Relaxed structures from a DFT study of β-Ga2O3 (C2/m) with Ta on 2.5% of the Ga sites (9.5×10²⁰ cm⁻³); periodic array of neutral dopants, site beside 6 O, at the undoped r2SCAN lattice

They can include metastable forms, forms that only their symmetry keeps from distorting, and reference structures, such as a clean host or a free molecule. Many lattices were held, and may come from another functional.

A doped cell (39 Ga, 60 O and 1 Ta atoms, net moment 1 μB), relaxed in r2SCAN on the undoped crystal's lattice:
100
Lattice="4.7396 7.5993 5.6432 -4.7396 7.5993 -5.6432 -2.7772 0 11.2817" pbc="T T T"
Ga -4.035 7.608 -3.978
O -3.55 7.6 -2.206
Ga -3.899 6.079 -1.049
Ga -3.895 9.109 -1.044
O -2.015 6.079 -0.351
O -2.007 3.055 -0.336
O -2.007 9.104 -0.336
O -2.029 12.136 -0.313
O -4.072 7.6 0.352
Ga -2.177 4.585 1.052
Ga -2.177 7.573 1.052
Ga -2.172 10.617 1.072
O -0.265 1.551 1.384
O -0.232 4.673 1.421
O -0.232 7.485 1.421
O -0.265 10.608 1.384
O -0.285 13.679 1.381
Ga 0.721 3.074 1.687
Ga -5.386 7.604 1.667
Ga 0.721 9.085 1.687
Ga 0.704 12.15 1.665
Ta 1.125 6.079 1.789
O -2.508 3.07 2.213
O -2.583 6.079 2.218
O -2.508 9.089 2.213
O -2.531 12.142 2.218
O -4.935 7.593 3.439
O 1.19 12.158 3.437
O 1.189 3.061 3.471
O 1.189 9.098 3.471
O 1.27 6.079 3.655
Ga -2.085 3.052 3.998
Ga -2.102 6.079 3.988
Ga -2.085 9.107 3.998
Ga -2.035 12.143 3.976
O -1.065 1.543 4.289
O -1.074 4.573 4.285
O -1.074 7.586 4.285
O -1.065 10.616 4.289
O -1.071 13.679 4.29
Ga -5.336 6.079 4.585
Ga -5.336 9.099 4.589
Ga 0.845 10.649 4.599
Ga 0.799 4.507 4.735
Ga 0.799 7.652 4.735
O -3.434 3.037 5.288
O -3.434 6.079 5.295
O 2.711 7.622 5.33
O -3.434 9.122 5.288
O -3.395 12.141 5.265
O 0.649 3.007 6.038
O -5.498 7.596 5.978
O 0.649 9.152 6.038
O 0.668 12.158 5.995
O 0.646 6.079 6.056
Ga -3.619 4.558 6.682
Ga 2.549 6.079 6.723
Ga -3.619 7.601 6.682
Ga 2.568 9.142 6.715
Ga -3.637 10.644 6.666
O -1.735 1.474 7.037
O -1.71 4.54 7.014
O -1.71 7.619 7.014
O -1.735 10.685 7.037
O -1.653 13.679 7.04
Ga -0.735 3.004 7.293
Ga -0.739 6.079 7.283
Ga -0.735 9.154 7.293
Ga -0.646 12.154 7.31
O -3.989 3.025 7.838
O -3.961 6.079 7.846
O -3.989 9.134 7.838
O -4.15 12.255 7.801
O 2.209 7.617 7.861
O -0.201 2.998 9.048
O -0.182 6.079 9.017
O -0.201 9.161 9.048
O -0.195 12.165 9.082
Ga -3.48 3.035 9.607
Ga -3.463 6.079 9.615
Ga 2.705 7.615 9.619
Ga -3.48 9.124 9.607
Ga -3.544 12.171 9.583
O -2.507 1.488 9.85
O -2.507 10.671 9.85
O -2.515 13.679 9.849
O -2.463 4.551 9.893
O -2.463 7.607 9.893
Ga -0.538 4.531 10.132
Ga -0.538 7.627 10.132
Ga -0.597 10.659 10.232
O 1.345 7.617 10.908
O -0.636 6.079 11.451
O -0.762 3.047 11.603
O -0.762 9.111 11.603
O -0.759 12.162 11.622
Ga 1.271 6.079 12.21
Ga 1.103 9.115 12.309
O 0.589 7.503 13.444
Ga 1.195 7.587 15.226
